DFT results

When hexagonal AuPt in P6₃/mmc is calculated with r²SCAN, the electronic density of states near the Fermi level (within about 0.4 eV) is 0.625 states/eV per atom.

When Ir substituting for Co in Heusler NbCo2Al in Fm-3m (1 in 16) is calculated with r²SCAN, the electronic density of states near the Fermi level (within about 0.4 eV) is 0.223 states/eV per atom, the spin polarization near the Fermi level is 94.08 %, the total spin magnetic moment of the cell is 16 μB and the maximum site-projected spin moment is 1.281 μB.

We ran r²SCAN on monoclinic Ag₇Pd₂Ca₃ in C2/m and found that its electronic density of states near the Fermi level (within about 0.4 eV) is 0.388 states/eV per atom.

We ran evGW0@r2SCAN on CuAu-ordered copper indium disulfide in P4̄m2 and found that its theoretical max. energy gap near EF is 0.204 eV and its theoretical energy gap between occupied and unoccupied states is 0.204 eV. Experiment gives CuInS2 (I-42d) a band gap of 1.5 eV (optical absorption and thermoreflectance).

We ran PET-OMat-S (machine-learned potential) on monoclinic MnSbTe in P2₁/c and found that its lowest q = 0 optical phonon frequency ν_opt (minus sign if imaginary) is 38.00 cm-1.

We ran PBEsol on orthorhombic AlCuNi in Cmcm and found that its electronic density of states near the Fermi level (within about 0.2 eV) is 0.284 states/eV per atom, its G_VRH is 60.34 GPa, its aggregate Young's modulus Y (VRH) is 161.8 GPa, its Poisson's ratio (Voigt–Reuss–Hill average) is 0.341, its longitudinal sound velocity vl (polycrystalline) is 5.928 km/s and its transverse sound velocity vt of the polycrystalline aggregate is 2.914 km/s.

We ran PBEsol on neutral interstitial Xe in tetragonal ZrHfGe₂As₂ in P4mm (24-atom cell) and found that its electronic density of states near the Fermi level (within about 0.4 eV) is 0.320 states/eV per atom.

We ran r2SCAN+D3(BJ) on a Sc atom occupying a Ca lattice site in a sheet of CaS₂O₆ (1 in 4) and found that its total spin magnetic moment of the cell is 1 μB and its maximum site-projected spin moment is 0.670 μB.

We ran HISS+SOC on a monoclinic TlBeBr₃(001) slab in C2/m (5.4 Å film) and found that its theoretical bandgap is 4.77 eV.

When a Ru atom occupying a Zn lattice site in stannite ZnCu₂SiTe₄ (1 in 5) is calculated with r2SCAN+D3(BJ)-ATM, the total spin magnetic moment of the cell is 2 μB and the maximum site-projected spin moment is 1.353 μB.

We ran LDA on monoclinic Sn₃Ge₃Si₂ in Pm and found that its electronic density of states near the Fermi level (within about 0.4 eV) is 0.069 states/eV per atom.

When a C atom occupying an O lattice site (3-fold site) in orthorhombic AgPdO₃ in Cmmm (1 in 18) is calculated with LDA (remark: doubtful: it includes the strain energy of another functional's geometry), the energy of substitution is 4.13 eV.

When a (100)-oriented film of ZnCu₂Au (about 8 Å thick, with Ag for the outermost Au) is calculated with HSE06, the theoretical bandgap is 0.00 eV.

When a trigonal Al₃CuY₂(112̄0) slab in P3m1 (6.6 Å film) is calculated with PET-OMat-S (machine-learned potential), the surface energy γ is 1.21 J m⁻².

We ran PBEsol on a tetragonal SnAu₃Pd₄(100) slab in I4/mmm (10.4 Å film) and found that its electronic density of states near the Fermi level (within about 0.2 eV) is 0.349 states/eV per atom.

We ran r2SCAN+D3(BJ)-ATM on a neutral vacancy on the F sublattice (site 2 of 8) in monoclinic Zn₃CaF₈ in Cm (36-atom cell) and found that its total spin magnetic moment of the cell is 1 μB and its maximum site-projected spin moment is 0.098 μB.

When neutral antisite Ga on the As sublattice (next to 3 Ga and 1 In) in monoclinic Ga₂In₂P₃As in Pm (32-atom cell) is calculated with r²SCAN, the theoretical max. energy gap near EF is 0.394 eV and the theoretical energy gap between occupied and unoccupied states is 0.000 eV.

When monoclinic Al₃N₂P in Cm is calculated with HSE06, the theoretical max. energy gap near EF is 0.965 eV and the theoretical energy gap between occupied and unoccupied states is 0.965 eV.

When a W atom occupying a Bi lattice site (3-fold site) in laitakarite (Bi₄Se₃) in R3̄m (1 in 16) is calculated with HSE06 (remark: doubtful: it includes the strain energy of another functional's geometry), the energy of substitution is 4.03 eV.

We ran MACE-MPA-0 (machine-learned potential) on orthorhombic GaIn₃Zn₄Zr₈ in Immm and found that its G_VRH is 42.05 GPa, its aggregate Young's modulus Y (VRH) is 109.4 GPa, its highest phonon frequency at q = 0 for the cell used in the calculation is 205.2 cm-1, its Poisson's ratio (Voigt–Reuss–Hill average) is 0.300, its longitudinal sound velocity vl (polycrystalline) is 4.491 km/s and its transverse sound velocity vt of the polycrystalline aggregate is 2.399 km/s.

We ran vdW-DF3-opt1 on a neutral S vacancy (next to 4 Cd) in PbCd5S3Se3 in Cm (36-atom cell) and found that its theoretical max. energy gap near EF is 1.170 eV and its theoretical energy gap between occupied and unoccupied states is 1.170 eV.

We ran vdW-DF2 on hexagonal SnPt₃ in P6₃/mmc and found that its electronic density of states near the Fermi level (within about 0.2 eV) is 0.567 states/eV per atom.

We ran rVV10 on neutral antisite S on the Ga sublattice (site 1 of 2) in trigonal GaIn₂Se₂S in P3m1 (36-atom cell) (remark: doubtful: the moment doesn't fit the electron count, so bands are partly filled on this k-mesh) and found that its total spin magnetic moment of the cell is 0.875 μB and its maximum site-projected spin moment is 0.188 μB.

We ran PBEsol on tetragonal Rh₂DySi₂ in I4/mmm and found that its a is 4.018 Å, its cell length c is 9.908 Å, its ρ is 8.815 g/cc, its mean distance to the closest neighbouring atom is 2.517 Å and its min. internuclear distance is 2.374 Å. As measured, it has a = 4.022, c = 9.9 Å.